When AcInSe2 [R-3m] is calculated with r²SCAN, the harmonic average of the effective mass of holes over crystal directions is 0.285 mₑ.
When molybdenum monophosphide [P-6m2] is calculated with PET-OMAD-S (machine-learned potential) (remark: without LO-TO splitting), the highest-frequency Γ mode without LO–TO splitting is 402 cm⁻¹. When it is measured, the highest zone-centre phonon is 409 cm⁻¹ (single crystal, Raman at room temperature).
When ordered In0.5Ga0.5P0.5Sb0.25As0.25 [P2] is calculated with GGA-PBEsol, the E_form is -0.18 eV atom⁻¹.
When Bi6Ag3Pt2Ni [R-3] is calculated with AM05, the average DOS within approximately ±0.4 eV of the Fermi level is 0.386 states/eV per atom.